compound & symmetry & system & method & remark & result & expt. \\
\hline
Co$_5$Y$_2$P$_2$ & P4/mmm & - & TM & - & DOS spin polarization near E$_F$ -7.83 %; maximum spin magnetic moment on a single atom 1.047 Bohr magnetons & - \\
Ir2Rh3Ag & P3m1 & +1.5% uniaxial strain along [0001], other dimensions held & PET-MAD-S 1.6 (machine-learned potential) & - & E$_{strain}$ 3.761 meV atom⁻¹; σ$_{uniaxial}$ (tensile > 0) 5.456 GPa & - \\
Pb$_4$H$_6$Cl$_{10}$Si$_4$ & P-1 & P = 4.5 GPa & rVV10 & - & cell volume per atom 19.8 A^3/atom & - \\
MnCo6 & C2/m & - & MEAM (force field) & - & cell volume per atom 11.1 A^3/atom & - \\
C$_4$H$_9$Cl$_2$F$_3$O$_3$PSSb & P2$_1$/c & - & r2SCAN+D3(BJ) & without LO-TO splitting & highest-frequency Γ mode without LO–TO splitting 3182 1/cm & - \\
La5As4Sb & R-3m & - & SevenNet-l3i5 (machine-learned potential) & without LO-TO splitting & highest-frequency Γ mode without LO–TO splitting 164 1/cm & - \\
ordered IrIn$_{0.2}$Al$_{0.8}$ & P4/mmm & - & r2SCAN-L & - & electronic density of states near the Fermi level (within about 0.2 eV) 0.245 states/eV per atom & - \\
CrPbS$_2$ & P4/nmm & - & HSE06 & - & magnetic moment per atom 1.00 μB/atom & - \\
Cu$_3$SbTe$_4$ & I-42m & +2% (001) biaxial strain & PBEsol & - & cell volume per atom 27.5 A^3/atom & - \\
Zn$_3$Cr & I4/mmm & ferromagnetic (001) sheets with alternating magnetization & r2SCAN & - & magnetic moment per atom 0.00 μB/atom & - \\
CdK$_2$SiS$_4$ & I-42m & - & PBEsol & - & minimum optical phonon frequency ω$_{min}$ at the Γ point (imaginary modes negative) 46.91 1/cm; average high-frequency dielectric constant 4.171; n$_∞$ (orientational average) 2.042; linear birefringence (e-ray index minus o-ray index) -0.221 & - \\
LiYO2 & P4/nmm & on the lattice of LiBiO2 & r2SCAN+D3(BJ) & doubtful & harmonic mean of the directional hole effective masses 3.155 m0 & - \\
MgTe & P4$_2$/mnm & - & PBEsol & - & cell volume per atom 34.9 A^3/atom & MgTe (P63mc): volume 33.00 Å³/atom (diffraction) \\
BiYbO$_4$ & I4$_1$/amd & constrained to the YbVO$_4$ lattice & PBEsol & 4f levels left out & harmonic mean of the directional hole effective masses 0.261 m0 & - \\
PbSnZr$_6$ & Pm-3 & - & MACE-MPA-0 (machine-learned potential) & - & Voigt–Reuss–Hill shear modulus 41.30 GPa; isotropic Young's modulus in the Voigt–Reuss–Hill (VRH) scheme 107.3 GPa; single-crystal elastic constant C11 163.2 GPa; single-crystal elastic constant C12 51.76 GPa; single-crystal elastic constant C44 33.74 GPa; isotropic Poisson ratio (VRH) 0.299 & - \\
C$_{18}$H$_{18}$Cl$_2$N$_2$O$_2$ & P-1 & -3% (010) biaxial strain & r2SCAN+D3(BJ) & - & cell length a 4.075 Å; b-axis lattice constant 8.919 Å; c-axis length 11.48 Å; calculated density 1.539 g/cm3; average nearest-neighbor distance ⟨d$_{NN}$⟩ 1.138 Å; distance from chlorine to the closest atom in its first coordination shell 1.741 Å & C18H18Cl2N2O2 (P-1): a = 4.488, b = 8.785, c = 11.987 Å (295 K, on the paper's own axes) \\
Ir$_4$V$_2$Ti$_2$ScY & C222 & -4.5% (001) biaxial strain & r2SCAN & - & cell volume per atom 17.5 A^3/atom & - \\
Ti$_2$WS$_2$Se$_2$Te$_2$ & P3m1 & - & rVV10 & - & formation energy -0.70 eV atom⁻¹ & - \\
Ni$_3$FeS$_4$ & P-43m & - & PET-OMat-S (machine-learned potential) & - & Voigt–Reuss–Hill shear modulus 19.14 GPa; isotropic Young's modulus in the Voigt–Reuss–Hill (VRH) scheme 50.49 GPa; single-crystal elastic constant C11 82.58 GPa; single-crystal elastic constant C12 28.49 GPa; single-crystal elastic constant C44 15.14 GPa; isotropic Poisson ratio (VRH) 0.319 & - \\
Zr$_2$LaSi & Cmcm & - & r2SCAN & - & electronic density of states near the Fermi level (within about 0.2 eV) 1.179 states/eV per atom & - \\
CoV$_3$Hf$_2$ & R-3m & P = 10 GPa & r2SCAN & - & cell volume per atom 14.6 A^3/atom & - \\
SnCd$_2$GeP$_4$ & Fmm2 & - & SG4 & - & energy relative to the I-4 ordering 39.82 meV atom⁻¹ & - \\
TiZr2C2 & Immm & +2% biaxial strain in the (001) plane & HSE06 & - & cell volume per atom 14.7 A^3/atom & - \\
C$_2$H$_3$CuClN & P2$_1$/m & constrained to the C$_2$H$_3$AuClN lattice & rev-vdW-DF2 & - & 50th-percentile optical transition energy 7.750 eV & - \\
LaSiO & R-3m & - & PBEsol & - & electron effective mass 0.32 m0 & - \\
CaCo3SiGe3O12 & R-3 & - & PET-OMat-S (machine-learned potential) & - & K$_0$ 194 GPa & - \\
Ni$_5$CoFe & Imm2 & constrained to the FeNi$_5$Pt lattice & r2SCAN & - & theoretical E$_g$ 0.00 eV & - \\
LiRbSe & P4/nmm & uniaxially strained by +2.4% along [100], zero transverse strain & PBEsol & - & low-frequency dielectric constant 8.9 & - \\
C$_8$H$_{10}$N$_{14}$O$_4$ & P-1 & +1% (001) biaxial strain & rVV10 & - & harmonic mean of the directional hole effective masses 2.206 m0; E$_{strain}$ 0.197 meV atom⁻¹; avg. in-plane stress (+ = tension) 0.295 GPa & - \\
Co$_2$Pt & Fd-3m & - & BEEF-vdW & - & magnetic moment per atom 1.32 μB/atom & - \\
NbNaO$_3$ & Pm-3m & P = 4 GPa & PET-OMat-S+D3(BJ) (machine-learned potential) & without LO-TO splitting & highest-frequency Γ mode without LO–TO splitting 559 1/cm & - \\
SnHf$_3$Se$_7$Te & P3m1 & - & LDA & - & electronic density of states near the Fermi level (within about 0.4 eV) 0.228 states/eV per atom & - \\